We ran r²SCAN on Cd₅Cs₄Cu₂S₈ (space group C2, No. 5) and found that its theoretical band gap is 2.39 eV.
When SSe₈ (space group C2, No. 5) (start: r²SCAN) is calculated with GW (G0W0 from r2SCAN), the theoretical band gap is 1.80 eV.
When HfLa₂N₂O₂ (space group Pbam, No. 55) is calculated with HSE, the theoretical band gap is 1.63 eV.
When AgCaNPd₆ (space group F4̄3m, No. 216) is calculated with r²SCAN, the theoretical band gap is 0.00 eV.
When zinc-blende InP (space group F-43m) is calculated with HSE06+D3, the theoretical band gap is 1.59 eV. In experiments on it, the band gap is 1.35 eV (cubic (-43m)).
When trifluorophosphine (PF₃) (space group Pnma, No. 62) is calculated with r2SCAN+rVV10, the theoretical band gap is 6.13 eV.
When N₂O₅Zr₄ (space group Fmm2, No. 42) is calculated with HSE, the theoretical band gap is 4.04 eV.
When AsBe₂P₃Si₂ (space group C2, No. 5) is calculated with HSE, the theoretical band gap is 1.65 eV.
We ran r2SCAN+rVV10 on Ag₃BrRu₄STe₈ (space group P2₁, No. 4) and found that its theoretical band gap is 0.15 eV.
We ran r²SCAN on O₇Sc₈ (space group P3̄m1, No. 164) and found that its theoretical band gap is 0.00 eV.
We ran DD-r2SCANH with spin-orbit coupling on Zr2TiGeO8 (space group I-4) and found that its theoretical band gap is 5.50 eV.
When CdNb₆S₈ (space group P3̄, No. 147) is calculated with r²SCAN, the theoretical band gap is 0.00 eV.
We ran HSE on Al₄C₇Si₄ (space group R3̄m, No. 166) and found that its theoretical band gap is 1.62 eV.
We ran HSE on GaO₄Ru (space group P2₁/c, No. 14) and found that its theoretical band gap is 1.71 eV.
When CaIn₄Te₃ (space group I4/mcm, No. 140) is calculated with HSEsol, the theoretical band gap is 0.00 eV.
When SrPt2As2 (space group P21/c) is calculated with HSE, the theoretical band gap is 0.63 eV. In the lab, SrPt2As2 (incommensurate orthorhombic variant of CaBe2Ge2 type) shows a band gap of 0 eV (a metal, no gap).
We ran DD-RSH-CAM with spin-orbit coupling on MgBe4TeSe4 (space group I-4) and found that its theoretical band gap is 3.65 eV.
When AgS₂Tl (space group I4̄2d, No. 122) is calculated with r2SCANh, the theoretical band gap is 0.38 eV. In experiments on AgS2Tl (phase not stated), the band gap is 1.1 eV.
We ran GW (G0W0 from r2SCAN) on B₂F₂O₇P₂ (space group R3̄, No. 148) and found that its theoretical band gap is 11.35 eV.
We ran G0W0 with spin-orbit coupling on Be₃MgTe₄ (space group I4̄2m, No. 121) and found that its theoretical band gap is 3.09 eV.
We ran HSE on LiN₄OTaW₂ (space group P6̄c2, No. 188) and found that its theoretical band gap is 1.13 eV.
We ran HSE on PbThMo10Re2Se4S12 (space group P-1) and found that its theoretical band gap is 1.53 eV.
When Dy₆O₁₂U (space group P2₁/c, No. 14) is calculated with HSE (remark: 4f levels left out), the theoretical band gap is 3.38 eV.
When orthorhombic strontium metaplumbate (space group Pnma, No. 62) is calculated with HSE, the theoretical band gap is 1.41 eV. As measured, it has a band gap of 1.76 eV (optical).
We ran HSE on Li2CuNbSe2S2 (space group Cmm2) and found that its theoretical band gap is 2.79 eV.
When bismuth magnesium titanate (Bi₂MgTiO₆) (space group P2₁/c, No. 14) is calculated with HSE, the theoretical band gap is 3.41 eV.
We ran r2SCAN+rVV10 on tungsten sulfide selenide (WSeS) (space group P3̄m1, No. 164) and found that its theoretical band gap is 0.85 eV. In the lab, WSeS (P3m1) shows an optical gap of 1.84 eV (film, 1 layer, photoluminescence band centre).
We ran HSE on Pb₈S₁₁ (space group C2, No. 5) and found that its theoretical band gap is 1.19 eV.
When Al₂CuKTe₄ (space group I4₁/acd, No. 142) is calculated with HSE, the theoretical band gap is 2.58 eV.
We ran HSE on Cd₃Cs₂Te₄ (space group Pnma, No. 62) and found that its theoretical band gap is 2.48 eV. In the lab, Cd3Cs2Te4 (phase not stated) shows a band gap of 2.45 eV.
We ran GW (G0W0 from r2SCAN) on B₃F₅O₂ (space group P2₁, No. 4) and found that its theoretical band gap is 13.53 eV.
We ran HSE on MgZnSb4 (space group F222) and found that its theoretical band gap is 0.94 eV.